Computed values

When Cd substituting for Nb in Sr2AlNbO6 (space group Fm-3m) (1 in 4) is calculated with PBEsol (remark: doubtful: the moment doesn't fit the electron count, so bands are partly filled on this k-mesh), the M_tot per cell is 1.762 μB and the largest atomic spin magnetic moment is 0.223 μB.
We ran r2SCAN on the (11-20) BaAlSnH surface (space group P3m1, No. 156) (4.6 Å film) and found that its theoretical band gap Eg is 0.6 eV.
When Hf substituting for Ta in TaRuPd2 (space group P4/mmm) (1 in 8) is calculated with r2SCAN+SOC, the DOS near EF (about ±0.4 eV) is 0.663 states/eV per atom.
We ran PET-OMAD-S (machine-learned potential) on MgHfAs2 (space group R3m, No. 160) and found that its isotropic shear modulus μ (Hill approximation) is 17.68 GPa, its Young's modulus (Voigt–Reuss–Hill average) is 49.41 GPa, its C11 is 126.9 GPa, its C12 is 54.89 GPa, its C13 is 60.66 GPa and its C33 is 116.5 GPa.
When In3GaP4 (space group Pm-3m) is calculated with WC+SOC, the DOS near EF (about ±0.4 eV) is 0.468 states/eV per atom.
We ran SevenNet-l3i5 (machine-learned potential) on KPtF6 (space group R-3m, No. 166) and found that its C44 is 6.63 GPa, its νH is 0.311, its vL (polycrystal) is 2.456 km/s, its speed of sound (shear waves, polycrystal) is 1.286 km/s and its Debye temperature ΘD from the average sound velocity is 171.0 K.
When the (100) YPt3As surface (space group I4mm, No. 107) (4.0 Å film) is calculated with r2SCAN+SOC (remark: doubtful), the DOS near EF (about ±0.2 eV) is 0.578 states/eV per atom.
We ran PBEsol on the (100) Mg3Ru surface (space group I4/mmm, No. 139) (4.1 Å film) and found that its theoretical band gap Eg is 0.0 eV.
When Ca2MgAu4Ga3 (space group P-4m2) is calculated with HSE06, the DOS near EF (about ±0.4 eV) is 0.372 states/eV per atom.
Experimentally, undoped YTaO4 (P2/c) has a band gap of 5.1 eV (powder, absorption edge and luminescence excitation). We ran DD-RSH-CAM on niobium at the yttrium position (Nb_Y) in M'-YTaO4 (space group P2/c, No. 13) (1 in 4) and found that its theoretical maximum bandgap in the neighbourhood of the Fermi energy is 3.238 eV, its theoretical energy separation between the highest filled and lowest empty states is 3.075 eV, its M_tot per cell is 2 μB and its largest atomic spin magnetic moment is 1.579 μB.
We ran HSE06 on a neutral native potassium interstitial (K_i) in K2PdNiH6 (space group P-3m1, No. 164) (30-atom cell) and found that its DOS near EF (about ±0.4 eV) is 0.094 states/eV per atom.
When Te substituting for Sb (site 1 of 3) in In2Al2PSb3 (space group P1) (1 in 12) is calculated with optB86b-vdW, the theoretical energy separation between the highest filled and lowest empty states is 0.000 eV.
We ran r2SCAN on YRhAl4Ge2 (space group R-3m) and found that its DOS near EF (about ±0.2 eV) is 0.224 states/eV per atom.
We ran PBEsol on iron at the manganese position (Fe_Mn) in CrMnAs (space group P4/nmm, No. 129) (1 in 8) and found that its unit-cell parameter a is 3.587 angstrom, its c-axis length is 6.054 angstrom, its mean distance between the dopant and its 9 nearest neighbours is 2.556 angstrom and its ΔV/V (per-atom volumes) is -0.203 %.
When Sb substituting for Sn (site 1 of 4) in Sn4GeS4Se (space group Cm) (1 in 12) is calculated with LDA (remark: doubtful: it includes the strain energy of another functional's geometry), the energy of substitution is 1.0 eV.
We ran rVV10 on Cr substituting for Fe in FeZrBr6 (space group C2/m) (1 in 4) and found that its theoretical maximum bandgap in the neighbourhood of the Fermi energy is 0.716 eV and its theoretical energy separation between the highest filled and lowest empty states is 0.000 eV.
We ran PBEsol on the (10-10) surface of W6Ag (space group R-3) (10.3 Å film) and found that its surface energy γ is 2.9 J m-2.
When a neutral titanium-on-strontium antisite (Ti_Sr) in Sr2TiRuO6 (space group Fm-3m, No. 225) (40-atom cell) is calculated with HSE12, the M_tot per cell is 6 μB and the largest atomic spin magnetic moment is 1.244 μB.
When the (101) NbSiSb surface (space group P4/nmm, No. 129) (9.9 Å film) is calculated with HSE06, the theoretical band gap Eg is 0.0 eV.
When the (100) ScZr2Zn5 surface (space group I4/mmm, No. 139) (6.6 Å film) is calculated with r2SCAN, the DOS near EF (about ±0.2 eV) is 0.782 states/eV per atom.
When Mg2OS (space group I-42d, No. 122) is calculated with r2SCAN, the C44 is 56.54 GPa, the νH is 0.342, the vL (polycrystal) is 7.252 km/s, the speed of sound (shear waves, polycrystal) is 3.554 km/s and the Debye temperature ΘD from the average sound velocity is 468.8 K.
We ran PBEsol on a neutral Cu vacancy in Sc8PdCu2 (space group C2/m) (33-atom cell, from the pure elements) and found that its ΔEf is 1.3 eV.
We ran PBEsol+DMFT on indium at the gallium position (In_Ga) in Ti4NiGaN2 (space group P-6m2, No. 187) (1 in 4) and found that its largest persistent d-electron local moment in the paramagnet is 0.115 μB and its largest instantaneous d-electron local moment is 1.551 μB.
When a neutral Al interstitial in Hf4Nb2Al3C3 (space group C2/c) (24-atom cell, from the pure elements) is calculated with optB88-vdW (remark: doubtful: it includes the strain energy of another functional's geometry), the ΔEf is 1.1 eV.
We ran r2SCAN+D3(BJ) on the (010) surface of BaIrO5 (space group P-1) (11.6 Å film) and found that its DOS near EF (about ±0.2 eV) is 0.577 states/eV per atom.
We ran HSE06 on the (11-20) surface of RbLaS2 (space group R-3m) (8.5 Å film) and found that its theoretical minimum direct band gap is 3.483 eV.
We ran PBEsol on Pd8In (space group I4/mmm) and found that its formation energy from the elements is -0.2 eV atom⁻¹.
When the (010) RhCu5 surface (space group C2/m, No. 12) (3.6 Å film) is calculated with PBEsol, the theoretical band gap Eg is 0.0 eV.
When a neutral Ti vacancy (site 2 of 2) in Ti2Mn2Ir2ZnAl (space group P-4m2) (32-atom cell, from the pure elements) is calculated with r2SCAN, the ΔEf is 0.4 eV.
We ran r2SCAN on CaZnGe2N4 (space group I-4, No. 82) and found that its effective mass of electrons is 0.20 mₑ.
When a neutral arsenic-on-aluminum antisite (As_Al) (site 4 of 7) in Al7P6As (space group R3m, No. 160) (56-atom cell) is calculated with r2SCAN, the avg. 1NN radial relaxation around the defect (+ outward, − inward) is 0.123 angstrom and the maximum host-atom displacement is 0.139 angstrom.
When the (10-10) rhombohedral CaC6 surface (6.2 Å film) is calculated with PBEsol+D3(BJ) (remark: doubtful), the DOS near EF (about ±0.2 eV) is 0.264 states/eV per atom.